DFT results

Ga3In3Se5Te (P3m1) by r2SCAN+D3(BJ) => lattice constant a 3.942 Å, lattice constant c 24.92 Å
strontium ruthenium zinc oxide Sr2RuZnO6 (C2/m) by PBEsol+DMFT => largest lasting moment of a d shell in the paramagnet 1.418 μB, largest instantaneous moment of a d shell 2.100 μB
lanthanum osmium germanide LaOsGe3 (I4mm), (1 0 0)-oriented surface, t_film = 17.7 Å by r2SCAN+D3(BJ) => surface energy 1.5 J/m2
WRh3 intermetallic (P6_3/mmc), Rh-site Sr, Sr doping level: 5.56% by HSE => density of states within about 0.4 eV of the Fermi level 0.512 states/eV per atom
MnRuFeGa (R3m), Zn substituting for Ga, 1 in 8 by GGA-PBEsol => density of states within about 0.4 eV of the Fermi level 0.678 states/eV per atom, net spin moment of the cell 0.085 μB, largest spin moment on one atom 2.396 μB
MgAuZn2 intermetallic (I4/mmm) by GGA-PBEsol => density of states within about 0.2 eV of the Fermi level 0.208 states/eV per atom, mean Fermi velocity 10.68 10⁵ m/s, shear modulus (Hill average) 35.26 GPa, Young's modulus (Hill average) 94.27 GPa, elastic constant C11 138.5 GPa, elastic constant C12 76.49 GPa
As4Cd2Ge (Pnma), Cd-site Li, substitution level 1/8 by HSE (remark: doubtful) => calculated gap between filled and empty levels 0.000 eV
YHfNi2Al4 intermetallic (Amm2), (0 1 0)-oriented surface, t_film = 4.1 Å by GGA-PBEsol => density of states within about 0.2 eV of the Fermi level 0.851 states/eV per atom
BaCuSn (P4/nmm) by GGA-PBEsol => lowest optical phonon at the zone centre (negative if imaginary) 26.05 cm⁻¹
MnCoPd2Ni8 intermetallic (I4mm) by GGA-PBEsol => energy of mixing from CoPdNi4 and MnPdNi4 in the P4mm structure -16.93 meV/atom, Poisson's ratio (Hill average) 0.299, longitudinal speed of sound in a polycrystal 5.918 km/s, transverse speed of sound in a polycrystal 3.169 km/s, elastic Debye temperature 469.1 K
HfZrSn2Se8 (P3m1), P substituting for Se (site 7 of 8), 1 in 32 by rVV10 => substitution energy 1.7 eV
trinickel silicide (Pm-3m), Si-site Fe, substitution level 1/8 by PBEsol+DMFT => largest lasting moment of a d shell in the paramagnet 2.734 μB, largest instantaneous moment of a d shell 2.905 μB
La3NiPt2Sn2Zn (Amm2), (0 1 0)-oriented surface, t_film = 12.9 Å by HSEsol (remark: doubtful: it includes the strain energy of another functional's geometry) => surface energy 1.2 J/m2
scandium cobalt titanium silicide ScCoTiSi2 (C2/m), neutral Sc-on-Ti antisite, vs. pure elements, 30 atoms/cell by vdW-DF3-opt2 (remark: doubtful: it includes the strain energy of another functional's geometry) => formation energy -0.2 eV
zinc tin oxide Zn3Sn2O7 (Cmc2_1), neutral H interstitial defect, 48-atom simulation cell by HSE => calculated widest gap near the Fermi level 2.749 eV, calculated gap between filled and empty levels 0.000 eV
Ga5In3Se7Te (P3m1), Ga-site Hg (site 3 of 5), substitution level 1/15 by DFT-LDA (remark: doubtful) => net spin moment of the cell 0.000 μB, largest spin moment on one atom 0.000 μB
lanthanum silver cadmium phosphide LaAgCdP2 (P3m1), neutral P-on-Cd antisite, 30-atom simulation cell by HSE => calculated widest gap near the Fermi level 0.397 eV, calculated gap between filled and empty levels 0.000 eV
MnCuGa intermetallic (P6_3/mmc) by GGA-PBEsol => net spin moment of the cell 34.15 μB, largest spin moment on one atom 2.925 μB
Ba2CuZn intermetallic (R3m), (11-20)-oriented surface, t_film = 8.9 Å by vdW-DF => work function 1.2 eV
chromium tantalum carbide CrTaC2 (P4/mmm), (1 1 0)-oriented surface, t_film = 6.5 Å by v2-sregTM (remark: doubtful) => magnetic moment 0.4 μB/atom
Ta3VCu2 intermetallic (Amm2) by r²SCAN => volume 15 Å³/atom
potassium bismuth telluride KBiTe2 (R-3m), (10-10)-oriented surface, t_film = 6.5 Å by PET-OMat-S (machine-learned potential) => surface energy 0.4 J/m2
tungsten molybdenum selenide WMoSe4 (R3m) by r2SCAN+rVV10 => calculated widest gap near the Fermi level 1.051 eV, calculated gap between filled and empty levels 1.051 eV [expt.: Mo0.5W0.5Se2 (monolayer, P63/mmc): optical gap = 1.65 eV (monolayer, 12 K, photoluminescence)]
CsCl-type InRh (Pm-3m), Rh-site Hf, substitution level 1/16 by HSE => substitution energy 2.0 eV